Computed values

At the LDA level, ScLaTe (space group P4/nmm) shows an E_form of -1.0 eV/atom.
At the r²SCAN level, Pt2Rb3KH4 (space group P-4m2) (uniaxial [100] strain of -2.4%) shows an εs of 6.
At the GGA-PBEsol level, Ga3Cu6SrBa2 (space group C2/m) shows a volume per atom of 21 Å³ per atom.
According to LDA, RhAlF6 (space group R-3) (remark: doubtful) has a conduction-band effective mass of 5.02 mₑ.
At the HSE level, MgSiF6 (space group Fm-3m) shows a ν_VRH of 0.266, a polycrystalline P-wave velocity of 7.632 km s⁻¹, an isotropic aggregate VS of 4.307 km s⁻¹ and a θD^el of 617.8 K.
Measurements on In0.5Ga0.5N (alloy, wurtzite, P63mc) find a band gap of 1.75 eV (film, 295 K, optical absorption). According to GGA-PBEsol, InGaN2 (space group P3m1) (at 6 GPa) has a calculated minimum direct energy gap of 0.421 eV.
At the GGA-PBEsol level, WBaSe4 (space group I4_1/amd) (ε_biax = +2% in the (001) plane) shows a volume per atom of 36 Å³ per atom.
In the lab, AuLiC2 (P-6m2) shows a highest zone-centre phonon of 1998 cm⁻¹ (Raman). At the SOGGA level, AuLiC2 (space group P-6m2) (remark: without LO-TO splitting) shows a top zone-centre optical mode of 2001 cm^-1.
At the HSE level, Ag2Ba (space group P6/mmm) shows a second-order elastic constant C13 of 18.79 GPa, a second-order elastic constant C33 of 36.28 GPa, a second-order elastic constant C44 of 16.29 GPa, a ν_VRH of 0.295, a polycrystalline P-wave velocity of 2.833 km s⁻¹ and an isotropic aggregate VS of 1.527 km s⁻¹.
According to PBE0, CdPbO3 (space group R-3) has a calculated band gap Eg of 1.8 eV.
According to PET-MAD-S 1.6 (machine-learned potential), In2Ba3As4 (space group C2/m) has a wavenumber of the lowest-lying optical phonon at the Brillouin zone centre (negative if imaginary) of 49.89 cm^-1.
According to PBE0+SOC, CdMg4Te5 (space group R3m) has a calculated band gap Eg of 2.9 eV.
According to HSE, ZnPd2Ca2 (space group Immm) (remark: doubtful: it includes the strain energy of another functional's geometry) has an E_form of -0.8 eV/atom.
At the HSE level, Y2Sc3In2N7 (space group R3m) shows a calculated minimum direct energy gap of 2.318 eV.
At the WC level, W2SiGe (space group Cmmm) shows a mean density of states in a window of roughly ±0.2 eV centred on EF of 0.675 states/eV per atom and a mean Fermi velocity ⟨vF⟩ of 6.489 10⁵ m/s.
According to HSE, AlGaSrTeSe3 (space group Aem2) has a calculated band gap Eg of 2.4 eV.
According to GGA-PBEsol, CaAlNi4 (space group F-43m) has an E_form of -0.2 eV/atom.
According to HSE, Sr2Ni2Si5Ge (space group Amm2) has a mean density of states in a window of roughly ±0.2 eV centred on EF of 0.254 states/eV per atom.
According to MACE-MPA-0 (machine-learned potential), Al2CuCo3 (space group P4mm) (ε_biax = -1.5% in the (001) plane) has a wavenumber of the lowest-lying optical phonon at the Brillouin zone centre (negative if imaginary) of 118.4 cm^-1.
According to r2SCAN+D3(BJ)-ATM, Ba3Sc4O9 (space group R3) (on the lattice of Ba3Lu4O9) has a ⟨ε∞⟩ of 4.239, a directionally averaged long-wavelength refractive index of 2.059 and an extraordinary minus ordinary refractive index of 0.056.
At the GGA-PBEsol level, PbSiO3 (space group Pm-3m) shows a wavenumber of the lowest-lying optical phonon at the Brillouin zone centre (negative if imaginary) of 133.8 cm^-1.
At the PET-OMat-S (machine-learned potential) level, MnIrBr6 (space group R-3) shows a K0 of 23 GPa.
At the GGA-PBEsol level, FeMn2Ge3 (space group Cmmm) shows a volume per atom of 14 Å³ per atom.
According to HSE12+SOC, CuGeAsTe (space group R3m) (at the lattice parameters of CuSiAsTe) has a mean density of states in a window of roughly ±0.2 eV centred on EF of 0.128 states/eV per atom.
According to MS-B86bl, MnIr2Ga (space group Fm-3m) has a total magnetic moment per atom of 1.0 μB/atom.
At the OFR2 level, ScAuAg (space group I4mm) (-1% uniaxial strain along [110]) shows a mean density of states in a window of roughly ±0.2 eV centred on EF of 0.356 states/eV per atom, a mean Fermi velocity ⟨vF⟩ of 5.555 10⁵ m/s, an elastic strain energy of 1.137 meV/atom and an axial stress under uniaxial loading (tensile positive) of -1.931 GPa.
At the HSE level, In2Ga4NP4As (space group P1) (+1% biaxial strain in the (100) plane) shows a calculated band gap Eg of 0.9 eV.
According to LDA+U, IrAuO2 (space group P6_3/mmc) (remark: without LO-TO splitting) has a top zone-centre optical mode of 670 cm^-1.
According to PET-OMat-S (machine-learned potential), In3AlMn2 (space group Fmmm) has a θD^el of 316.7 K.
According to r²SCAN, Y2BC3 (space group Imm2) has a mass density of 6.063 g cm⁻³, an avg. NN distance rNN of 1.996 Å, a lattice parameter along the a axis of 2.965 Å, a unit-cell parameter b of 8.130 Å, a length of lattice vector c of 5.106 Å and a mean nearest-neighbour (NN) distance of boron for a coordination number of 3 of 1.719 Å.
At the GGA-PBEsol level, RhRbTe2 (space group R3m) shows a second-order elastic constant C13 of 26.55 GPa, a second-order elastic constant C33 of 57.24 GPa, a second-order elastic constant C44 of 20.51 GPa, a ν_VRH of 0.279, a polycrystalline P-wave velocity of 3.452 km s⁻¹ and an isotropic aggregate VS of 1.911 km s⁻¹.
According to AM05, AlMgSc (space group Imma) has a volume per atom of 20 Å³ per atom.